We ran HSEsol on SnO (tin monoxide) [#31] and found that its theoretical band gap is 2.1 eV. Experiment gives SnO (P4/nmm) a band gap of 0.7 eV.
We ran DFT-PBEsol on TaAlCr₂Se₆ [#146] and found that its theoretical band gap is 0.0 eV.
When AlGa₃As₄ [#38] (under 6 GPa pressure) is calculated with HSE03, the theoretical band gap is 1.7 eV. In experiments on Ga0.75Al0.25As (alloy, F-43m), the band gap is 1.81 eV (film, 300 K, direct, reflectivity).
When Bi₂Ag₃Ni₃ [#6] (cell parameters taken from Ni₃Ag₃Sn₂) is calculated with revPBE, the theoretical band gap is 0.0 eV.
We ran GW (G₀W₀@PBE) on ZnCdCaS₃ [#156] and found that its theoretical band gap is 2.5 eV.
When InGaTe2 [P3m1] is calculated with HSE06@PBE, the theoretical band gap is 0.8 eV.
We ran DFT-r2SCAN on AlGaCu₂O₄ [#164] (under uniaxial strain of +2% in the [0001] direction, other dimensions fixed) and found that its theoretical band gap is 1.5 eV. Experiment gives unstrained CuAl0.5Ga0.5O2 (alloy, R-3m) a band gap of 2.84 eV (optical absorption).
When LiNaClI [#160] (under 2 GPa pressure) is calculated with B3LYP, the theoretical band gap is 4.8 eV.
When Li₄SrCTe [#160] is calculated with revPBE, the theoretical band gap is 0.0 eV.
We ran DFT-PBE on P₂O₃ (phosphorus trioxide) [#164] (under 3 GPa pressure) and found that its theoretical band gap is 0.0 eV.
When NbRb₂PAs [#71] (cell parameters taken from Rb₂VPAs) is calculated with DFT-PBE, the theoretical band gap is 0.0 eV.
When ZnCd₃Se₄ [#156] is calculated with HSE06@PBE, the theoretical band gap is 1.5 eV.